Simulation summary

crystal  symmetry  case  method  remark  result  expt.
Eu₂Mn₅B₄  Fmmm  -  PBE+U  -  maximum atom-resolved spin moment 6.670 μB  -
Sr₂TiMnO₆  Fm3̄m  -  DFT-LDA  -  maximum atom-resolved spin moment 2.494 μB  -
RuCoSi₂  P2₁  biaxially strained by -1% in the (001) plane  DFT (PBEsol)  -  maximum atom-resolved spin moment 0.423 μB; strain energy 2.928 meV/atom; mean in-plane stress σ_∥ (positive = tensile) -3.506 GPa  -
K₂NaMn₂F₇  I4/mmm  -  DFT (r2SCAN)  -  maximum atom-resolved spin moment 4.580 μB  -
KLi2FeO3  Cmcm  -  PBE+U  -  maximum atom-resolved spin moment 4.110 μB  -
Na₅MnSbO₆  P3̄1c  -  DFT (r2SCAN)  -  maximum atom-resolved spin moment 4.540 μB  -
NaPCrO₄  R3̄  -  DFT (r2SCAN)  -  maximum atom-resolved spin moment 3.760 μB  -
MgMnSe₂  P4̄m2  pressurized to 0.5 GPa  r2SCANh  -  maximum atom-resolved spin moment 4.414 μB  -
Lu₂FeO₄  Cmce  -  PBE+U  -  maximum atom-resolved spin moment 3.690 μB  -
K4PtNi  R-3m  -  DFT (PBEsol)  -  maximum atom-resolved spin moment 0.120 μB  -
Co6AuGe4  R-3m  -  DFT (PBE)  -  maximum atom-resolved spin moment 0.560 μB  -
Rb₂KFeF₆  Fm3̄m  -  PBE+U  -  maximum atom-resolved spin moment 4.420 μB  -
KFeGeO₄  P31c  -  PBE+U  -  maximum atom-resolved spin moment 4.240 μB  -
AgCrVO₅  Pmn2₁  -  PBE+U  -  maximum atom-resolved spin moment 2.150 μB  -
CoZnSiO₄  Imma  biaxially strained by -1% in the (100) plane  DFT-LDA  -  maximum atom-resolved spin moment 2.560 μB  -
LiFeS2O8  C2/m  -  DFT (PBE)  -  maximum atom-resolved spin moment 3.956 μB  LiFeS2O8 (P21/c): ordered moment 4.33 μB (for Fe, 1.85 K, neutron powder diffraction)
MnTe  P6₃/mmc  biaxially strained by +1.5% in the (112̄0) plane  DFT (r2SCAN)  -  maximum atom-resolved spin moment 4.059 μB  unstrained MnTe (NiAs type, P63/mmc): ordered moment 5 μB (for Mn)
Sr2CuCrF9  P21  -  DFT (r2SCAN)  -  maximum atom-resolved spin moment 2.850 μB  -
Gd₂Pt₆Al₃  R3̄c  -  PBE+U  -  maximum atom-resolved spin moment 6.900 μB  -
MnPSe₃  R3̄  -  hybrid DFT (HSE06)  not the ground state  maximum atom-resolved spin moment 4.445 μB  ordered moment 4.67 μB (for Mn, give or take 0.15, at 15 K, by neutron total scattering, on a powder)
ZrVCl6  Fm-3m  on the lattice of ZrTaCl6  DFT (PBEsol)  -  maximum atom-resolved spin moment 2.424 μB  -
Rb₅Fe₂NiO₆  I4̄2d  -  PBE+U  -  maximum atom-resolved spin moment 3.580 μB  -
Sr2MnSnO6  I4/m  -  DFT (PBEsol)  -  maximum atom-resolved spin moment 2.658 μB  -
Rb₂NiV₂O₇  P2₁2₁2  -  DFT (r2SCAN)  -  maximum atom-resolved spin moment 1.670 μB  -
NiS₂O₅  C2/c  -  DFT (r2SCAN)  -  maximum atom-resolved spin moment 1.720 μB  -
Mo₃IrO₈  R3̄  (0001) in-plane biaxial strain of -2.4%, no out-of-plane cell relaxation  hybrid DFT (HSE06)  -  maximum atom-resolved spin moment 1.056 μB  -
La₂NiSnO₆  P2₁/c  biaxially strained by +1.5% in the (001) plane  DFT (PBE)  -  maximum atom-resolved spin moment 1.546 μB; strain energy 3.823 meV/atom; mean in-plane stress σ_∥ (positive = tensile) 3.057 GPa  -
Sr₃CrO₄F  I4/mcm  -  PBE+U  -  maximum atom-resolved spin moment 2.830 μB  -
KNiPO4  Pna21  -  DFT (r2SCAN)  -  maximum atom-resolved spin moment 1.690 μB  -
Na16Eu6C  Im-3m  -  PBE+U  -  maximum atom-resolved spin moment 6.800 μB  -
AgMn₃O₂F₆  P2₁/c  -  DFT (r2SCAN)  -  maximum atom-resolved spin moment 3.990 μB  -
LiLa₂RuO₆  P2₁/c  biaxially strained by -0.75% in the (010) plane  HSE06@PBE  -  maximum atom-resolved spin moment 1.919 μB  unstrained LiLa2RuO6 (P21/c): ordered moment 2.2 μB (for Ru, give or take 0.2, by neutron diffraction)